Computed values

1. PtCu2 (Fm-3m): PET-OMAD-S (machine-learned potential) V/N 15.6 Å³/atom
2. Mn<sub>2</sub>Pt<sub>2</sub>SnSb (R3m, no. 160): PET-OMat-S (machine-learned potential) V/N 20.0 Å³/atom
3. ZrTiSi4 (C2/m), +1% biaxial strain in the (010) plane: PBEsol V/N 15.3 Å³/atom
4. Si: PBE V/N 20.4 Å³/atom [experiment: volume 20.02 Å³/atom (diffraction)]
5. rock salt NaBr, +1.5% biaxial strain parallel to (111): PBE+SOC V/N 27.9 Å³/atom [experiment: unstrained NaBr (Fm-3m): volume 26.64 Å³/atom (diffraction)]
6. GePbC (P3m1, no. 156): PET-OMat-S (machine-learned potential) V/N 20.5 Å³/atom
7. cubic K2PtBr6 (Fm-3m): PET-MAD-S 1.6 (machine-learned potential) V/N 31.1 Å³/atom [experiment: volume 30.80 Å³/atom (diffraction)]
8. Sr<sub>2</sub>HfSnO<sub>6</sub> (P4/mmm, no. 123), 5 GPa: PBEsol V/N 13.2 Å³/atom
9. ZrS<sub>2</sub> (P-3m1, no. 164): PBE+D3(BJ) V/N 21.8 Å³/atom
10. FeCl<sub>2</sub> (Pnn2, no. 34): SevenNet-0 (machine-learned potential) (remark: doubtful: it relaxed to a cell whose proportions differ from the given one's by over 8%) V/N 21.4 Å³/atom [experiment: FeCl2 (R-3m): volume 21.91 Å³/atom (diffraction)]
11. Be<sub>2</sub>C (Fm-3m, no. 225): r²SCAN V/N 6.8 Å³/atom [experiment: volume 6.77 Å³/atom (diffraction)]
12. Mg3CdO4 (Pm-3m), -1% biaxial strain in the (111) plane: r²SCAN V/N 10.4 Å³/atom
13. Ti<sub>3</sub>Pb (P6<sub>3</sub>/mmc, no. 194), +2.4% biaxial strain parallel to (0001): r²SCAN V/N 19.0 Å³/atom
14. Nb (Im-3m), at 4 GPa: PBEsol V/N 17.1 Å³/atom [experiment: Nb (Im-3m) at ambient pressure: volume 18.56 Å³/atom (diffraction)]
15. NiCoSn<sub>2</sub> (P6/mmm, no. 191): PBEsol V/N 16.6 Å³/atom
16. Hf<sub>4</sub>CoIr<sub>3</sub>Sb<sub>4</sub> (P-43m, no. 215), -1.5% axial strain in the [111] direction: PBEsol V/N 19.7 Å³/atom
17. YSc<sub>7</sub>N<sub>8</sub> (P2/m, no. 10): revPBE V/N 12.1 Å³/atom
18. CrCoSn<sub>2</sub> (P2/m, no. 10): MACE-MPA-0 (machine-learned potential) V/N 18.2 Å³/atom
19. InGaAlSb3 (P3m1), +0.75% uniaxial strain along [1-100]: PET-OMat-S (machine-learned potential) V/N 32.3 Å³/atom
20. ordered Si<sub>2.5</sub>Ge<sub>0.5</sub>N<sub>4</sub> (Pm, no. 6), +1.5% axial strain in the [100] direction: PBEsol V/N 10.8 Å³/atom
21. TiIrCo<sub>2</sub>Si<sub>4</sub> (Pm, no. 6): SevenNet-l3i5 (machine-learned potential) V/N 12.8 Å³/atom
22. WSi<sub>2</sub> (P6/mmm, no. 191): PBEsol V/N 13.8 Å³/atom [experiment: WSi2 (I4/mmm): volume 13.48 Å³/atom (diffraction)]
23. GaAlNAs (P-6m2, no. 187): PET-OMAD-S (machine-learned potential) V/N 16.7 Å³/atom
24. InGaAsSb (P3m1, no. 156): optB88-vdW V/N 29.7 Å³/atom